Calculated properties

In experiments on TiO2 (phase not stated), the band gap is 3.0 eV (bulk). GLLB-SC predicts that hexagonal titanium oxide (TiO2) [P6422] has a computed electronic band gap of 5.85 eV.
Measurements on (In0.25Ga0.75)2O3 (alloy) find a band gap of 4.55 eV (film). HSE06@PBE gives InGa3O6 [Cm] (at 12 GPa) a computed electronic band gap of 3.87 eV.
In the lab, unstrained BaTiO3 (perovskite) shows a band gap of 3.4 eV (thermal gap (electron-hole ionisation enthalpy), extrapolated to 0 K). GW (G0W0 from LDA) gives rhombohedral BaTiO3 [R3m] (+3% shear deformation between [0001] and [11-20]) a computed electronic band gap of 4.14 eV.
DFT-PBEsol gives tetragonal SnSi3Ge4 [I-42m] (+1.2% shear deformation between [001] and [110]) a computed electronic band gap of 0.39 eV.
HSE06@PBE gives monoclinic Sn8S3Se3Te2 [Pm] a computed electronic band gap of 0.71 eV.
In the lab, unstrained PtAl (cubic chiral B20 (FeSi type), P213) shows a band gap of 0 eV (metallic, no gap). PW91 gives tetragonal intermetallic PtAl [P4/mmm] (in the PtFe lattice) a computed electronic band gap of 0.00 eV.
DFT-PBEsol gives TaAlCo4 [F-43m] a computed electronic band gap of 0.00 eV.
DFT-PBEsol gives monoclinic intermetallic PtNi4CuAl6 [Pm] (uniaxial strain ∥ [010]: +1%) a computed electronic band gap of 0.00 eV.
DFT-PBEsol gives monoclinic intermetallic NiFe [P2/m] a computed electronic band gap of 0.00 eV.
r2SCAN+rVV10 gives Sn2Si6C7Ge [P3m1] (+2.4% biaxial strain in the (0001) plane) a computed electronic band gap of 0.00 eV.
DFT-HSE06 predicts that rhombohedral ScCrFeCoO6 [R3] (+0.75% shear deformation between [1-100] and [0001]) has a computed electronic band gap of 3.07 eV.
PBE+D3(BJ) gives InAl3O6 [R3] (+3% biaxial strain in the (11-20) plane, other dimensions held) a computed electronic band gap of 3.27 eV.
SCAN gives trigonal Mo4S5Se3 [P3m1] ((0001) plane strained biaxially by -2.4%) a computed electronic band gap of 0.48 eV.
HSE06@PBE predicts that monoclinic magnesium cadmium calcium selenide (Mg2CdCaSe4) [Cm] ((001) plane strained biaxially by +1%) has a computed electronic band gap of 2.74 eV.
HSE06@PBE gives trigonal ZrSiC2 [P3m1] (P3m1 site ordering, fraction of unlike pairs = 12%) a computed electronic band gap of 1.38 eV.
DFT-PBEsol predicts that cubic platinum tin sulfide (PtSnS) [P213] (+2.25% shear deformation between [110] and [001]) has a computed electronic band gap of 0.60 eV.
GW (G0W0 from PBEsol) predicts that rhombohedral MoSeTe [R3m] ((0001) plane strained biaxially by +1.2%) has a computed electronic band gap of 0.80 eV.
DFT-PBEsol predicts that cubic potassium carbide (KC) [F-43m] has a computed electronic band gap of 0.00 eV.
DFT-PBEsol gives rhombohedral scandium indium nitride (Sc6InN7) [R-3m] ((0001) plane strained biaxially by +1.5%) a computed electronic band gap of 0.20 eV.
GW (G0W0 from PBE) gives monoclinic LaScSi2O7 [C2] (P = 16 GPa) a computed electronic band gap of 7.63 eV.
DFT-r2SCAN gives rhombohedral LaYO2F2 [R3m] a computed electronic band gap of 5.00 eV.
Measurements on unstrained SiC (3C, F-43m) find a band gap of 2.4 eV (300 K). DFT (LDA) gives 3C-SiC [F-43m] ((111) plane strained biaxially by -1%) a computed electronic band gap of 1.26 eV.
DFT-PBE predicts that orthorhombic titanium tungsten oxide (TiWO5) [Pmn21] (in the HfWO5 lattice) has a computed electronic band gap of 0.76 eV.
In experiments on WMoS4 (alloy, P63/mmc), the band gap is 1.4 eV (photoluminescence at ambient conditions). PBE0@PBE predicts that monoclinic tungsten molybdenum sulfide (WMoS4) [Cc] has a computed electronic band gap of 2.11 eV.
HSEsol gives LuInGa2O6 [P-3m1] (on the lattice of ScInGa2O6) a computed electronic band gap of 3.79 eV.
DFT-PBE predicts that monoclinic cobalt nickel silicide (Co3Ni2Si10) [C2/m] (uniaxially strained by +2% along [010], zero transverse strain) has a computed electronic band gap of 0.00 eV.
DFT-r2SCAN predicts that hexagonal platinum silicide (Pt2Si3) [P63/mmc] ((0001) plane strained biaxially by +2.4%) has a computed electronic band gap of 0.00 eV.
LAK gives orthorhombic intermetallic MnRu3Pt2Pd2 [Pmmm] (remark: not the ground state; doubtful) a computed electronic band gap of 0.00 eV.
HSEsol gives Nb2TiVO8 [Cmm2] a computed electronic band gap of 0.00 eV.
HSEsol gives gamma-NaFeO2 a computed electronic band gap of 4.46 eV.
GW (G0W0 from PBEsol) gives trigonal scandium gallium sulfide (ScGaS3) [P3m1] a computed electronic band gap of 2.41 eV.
GW (G0W0 from PBE) gives trigonal HfSSe [P3m1] (P = 1 GPa) a computed electronic band gap of 1.18 eV.